Na3VAs2Cl2 (Fmm2) (P = 2 GPa) was studied in AM05, where its volume per atom equals 22.6 Å³/atom.
Al4PAs2Sb (P3m1) was studied in revPBE+SOC, where its orientationally averaged effective hole mass (harmonic average) equals 0.255 m_0.
Within DFT (r2SCAN), ordered In0.2Ga0.8N (I-4) is found to have an orientationally averaged effective hole mass (harmonic average) of 0.318 m_0.
Within DFT (r2SCAN), an isolated sheet of HfSnSe2Te2 (remark: doubtful) is found to have a work function φ of 5.63 eV.
Cr4ZrMo3N8 (Cm) (under uniaxial strain of -3.6% in the [010] direction, other dimensions fixed) was studied in DFT (PBEsol), where its ⟨d_NN⟩ equals 2.025 Å, its distance from zirconium to the closest atom in its first coordination shell equals 2.166 Å and its longest Zr–X distance (X = first-shell neighbor) equals 2.261 Å.
Within DFT (PBEsol), Ca2PCl (P3m1) is found to have a theoretical bandgap of 1.86 eV.
PtNiSi2 (Pmc21) was studied in DFT (r2SCAN) (remark: doubtful: it includes the strain energy of another functional's geometry), where its formation energy per atom equals -0.58 eV per atom.
Within PBE+D3(BJ), TaWSe4 (C2/m) (remark: doubtful) is found to have a near-Fermi-level density of states (DOS, window half-width ≈ 0.4 eV) of 0.449 states/eV per atom.
An isolated sheet of ZrPtSSe3 was studied in GLLB-SC, where its orientationally averaged effective hole mass (harmonic average) equals 0.384 m_0.
Within DFT (PBE), Zr2Ti3N5 (C2/m) is found to have a length of lattice vector a of 10.33 Å, a b-axis length of 3.108 Å, a unit cell dimension c of 7.636 Å, a density ρ of 6.160 g/cm3, a ⟨d_NN⟩ of 2.145 Å and a β (conventional cell) of 119.5 deg.
Within DFT (PBEsol), perovskite sodium antimonate (Pnma) is found to have a theoretical bandgap of 1.45 eV. Experiment gives NaSbO3 (ilmenite, R-3) a band gap of 3.6 eV.
TaNiSi (F-43m) was studied in PET-OMat-S (machine-learned potential), where its longitudinal acoustic velocity (polycrystalline average) equals 5.371 km/s, its shear sound speed (polycrystalline) equals 2.574 km/s and its Debye characteristic temperature from elastic data equals 348.8 K.
A15 V3Ge (Pm-3n) (on the lattice of V3Si) was studied in rVV10, where its magnetic moment per atom equals 0.00 μB/atom.
Within PET-OMat-S (machine-learned potential), ordered Nb0.5Ta0.5Si (P4/mmm) (in the unit cell of HfTaSi2) is found to have an elastic constant C44 of 22.08 GPa, a Poisson's ratio (Voigt–Reuss–Hill average) of 0.352, a longitudinal acoustic velocity (polycrystalline average) of 4.986 km/s, a shear sound speed (polycrystalline) of 2.381 km/s and a Debye characteristic temperature from elastic data of 304.1 K.
Within RPBE, ZrTi3MoN5 (R3m) is found to have a near-Fermi-level density of states (DOS, window half-width ≈ 0.2 eV) of 0.390 states/eV per atom.
Na2TaNbO6 (R3) was studied in DFT (PBEsol), where its density ρ equals 5.808 g/cm3, its ⟨d_NN⟩ equals 2.020 Å, its length of lattice vector a equals 5.492 Å, its unit cell dimension c equals 13.65 Å and its ⟨d_NN⟩ (Na site, 6-fold coordination) equals 2.505 Å.
Within MACE-MPA-0 (machine-learned potential), Mg7Ta (Fm-3m) is found to have a formation energy per atom of 0.20 eV per atom.
Ga5AlN6 (Cm) (-3.6% biaxial strain in the (001) plane) was studied in DFT (PBE), where its theoretical bandgap equals 2.52 eV.
brookite titanium dioxide (sheared by +1.8% between the [010] and [001] axes) was studied in hybrid DFT (HSE06), where its theoretical bandgap equals 3.80 eV. When unstrained TiO2 (brookite, Pbca) is measured, the band gap is 3.0 eV.
Within DFT (PBEsol), Ni4Cu5Sn3 (P3m1) is found to have a near-Fermi-level density of states (DOS, window half-width ≈ 0.4 eV) of 0.461 states/eV per atom.
Within DFT (PBEsol), an isolated sheet of Zn2PBr (remark: doubtful) is found to have a VBM depth below vacuum of 4.01 eV.
ordered Cd0.5Zn0.5S (P3m1) was studied in DFT-LDA, where its orientationally averaged effective hole mass (harmonic average) equals 0.394 m_0.
A sheet of Ge2AsP was studied in DFT-LDA (remark: doubtful), where its VBM depth below vacuum equals 5.55 eV.
Within PBE+D4, TlAlP2 (R3m) (remark: without LO-TO splitting) is found to have a highest Γ-point phonon frequency of 419 cm⁻¹.
AgCuSe (copper silver selenide) (Cmcm) (sheared by +3.6% between the [001] and [100] axes) was studied in MACE-MPA-0+D3(BJ) (machine-learned potential), where its energy relative to the unstrained structure equals 1.413 meV atom⁻¹ and its shear stress equals 0.659 GPa.
Within DFT (PBEsol), ZrSnO4 (I-4m2) is found to have a lowest zone-center optical phonon frequency (negative if imaginary) of 138.5 cm⁻¹, a relative permittivity ε_r (electronic contribution, averaged over directions) of 4.287, a n_∞ (orientational average) of 2.070 and a refractive index difference n_e − n_o of 0.010.
Ge2SbBiS5 (P3m1) was studied in DFT (PBE) (remark: doubtful), where its orientationally averaged effective hole mass (harmonic average) equals 0.322 m_0.
Within PBE+D3, InN (indium nitride) ((0001) in-plane biaxial strain of +1%) is found to have a volume per atom of 16.4 Å³/atom. When unstrained InN (P63mc) is measured, the volume is 15.39 Å³/atom (diffraction).
Within DFT (PBE), B27 iron monoboride (uniaxial strain ∥ [010]: +2.25%) is found to have a length of lattice vector a of 5.342 Å, a b-axis length of 3.012 Å, a unit cell dimension c of 3.977 Å, a density ρ of 6.919 g/cm3, a ⟨d_NN⟩ of 1.968 Å and a distance from boron to the closest atom in its first coordination shell of 1.816 Å. Experiment gives FeB (Pnma) a = 5.501, b = 2.948, c = 4.06 Å (powder X-ray diffraction, on the paper's own axes). Experiment gives unstrained FeB (orthorhombic, Pnma) a density of 6.73 g/cm³ (theoretical density).
Within DFT (PBE), NaSnP (P63mc) is found to have an elastic constant C33 of 40.90 GPa, an elastic constant C44 of 10.63 GPa, a Poisson's ratio (Voigt–Reuss–Hill average) of 0.251, a longitudinal acoustic velocity (polycrystalline average) of 3.849 km/s, a shear sound speed (polycrystalline) of 2.218 km/s and a Debye characteristic temperature from elastic data of 247.2 K.
Within HSE06@PBE, an isolated sheet of YInSe2Cl2 (remark: doubtful) is found to have an electron affinity of 3.77 eV.
ordered Cd0.5Zn0.5Te (P3m1) ((0001) in-plane biaxial strain of -0.5%) was studied in DFT (PBE), where its orientationally averaged effective hole mass (harmonic average) equals 0.185 m_0, its energy relative to the unstrained structure equals 0.460 meV atom⁻¹ and its direction-averaged in-plane stress σ_ip (positive for tension) equals -0.386 GPa.